First-principles data

Q: What does PBE give for rock-salt BaTe?
A: The volume per atom is 44.5 Å^3/atom.
In the lab, it shows a volume of 42.62 Å³/atom (diffraction).

Q: What does PBEsol give for ZrTi3Si2Ge2 (Pm) (-1.5% biaxial strain in the (001) plane)?
A: The volume per atom is 15.6 Å^3/atom.

Q: What does PET-MAD-S 1.6 (machine-learned potential) give for Ba3ZnP2S (P4/mmm)?
A: The volume per atom is 33.4 Å^3/atom.

Task: estimate the rigid-ion Morse (force field) result for MgZnSiO4 (C2/m) (-2% uniaxial strain along [010]).
Answer: volume per atom 10.5 Å^3/atom

Q: What does CHGNet 0.3.0 (machine-learned potential) give for CaH2GeO4 (I-42d)?
A: The volume per atom is 10.5 Å^3/atom.

Task: estimate the GFN1-xTB (tight binding) result for GeSi7 (P-43m) (-3.6% biaxial strain in the (001) plane).
Answer: volume per atom 21.4 Å^3/atom

Q: What does PBE give for Al3PAsSb (Cm)?
A: The volume per atom is 24.7 Å^3/atom.

Task: estimate the PBE+D3(BJ) result for TaWSe4 (C2/m) ([001] axis strained uniaxially by +1%).
Answer: volume per atom 20.6 Å^3/atom